1. Li2AgAsSeS3 [Cm], biaxial ε∥ = +2.4%, (100) plane: HSE06 hybrid DFT volume 22 Å³/atom
2. Hf2Pt6B (hafnium platinum boride) [Fm-3m]: GAM volume 16 Å³/atom
3. HgGaCl4 (mercury gallium chloride) [P-1], 2 GPa: r2SCAN+D3(BJ) volume 24 Å³/atom
4. MnCu4In3 [P3m1]: PET-OMat-S (machine-learned potential) volume 17 Å³/atom
5. K2TiN2 (potassium titanium nitride) [P-3m1], biaxial ε∥ = +1.2%, (0001) plane: r2SCAN meta-GGA volume 19 Å³/atom
6. kiddcreekite Cu6SnWS8: DFT (PBEsol) volume 19 Å³/atom
7. Nb2TaVSn4Sb4 [I4mm]: DFT (PBEsol) volume 21 Å³/atom
8. Ni3Cu2Ga [Cmmm]: r2SCAN meta-GGA volume 11 Å³/atom
9. TiNbO4 (titanium niobium oxide) [C2/m]: r2SCAN meta-GGA volume 13 Å³/atom
10. Be2Cd3S4Te [R3m]: DFT (PBEsol) volume 22 Å³/atom
11. Co2B [Fddd], no spin: r2SCAN meta-GGA volume 8 Å³/atom; vs experimental value: Co2B (I4/mcm): volume 8.85 Å³/atom (diffraction)
12. C6H15Cl3CuN2O [Pna2_1], 1.5 GPa: CHGNet 0.3.0+D3(BJ) (machine-learned potential) volume 8 Å³/atom; vs experimental value: C6H15Cl3CuN2O (Pna21) at ambient pressure: volume 9.76 Å³/atom (93 K, diffraction)
13. SnCdTe2 (tin cadmium telluride) [R3m]: DFT-LDA volume 38 Å³/atom
14. intermetallic Nb7W [I4/mmm]: r2SCAN meta-GGA volume 18 Å³/atom
15. PbRhO3 (lead rhodium oxide) [P6_3/mmc]: r2SCAN meta-GGA volume 13 Å³/atom
16. intermetallic WRu8 [I4/mmm]: r2SCAN meta-GGA volume 14 Å³/atom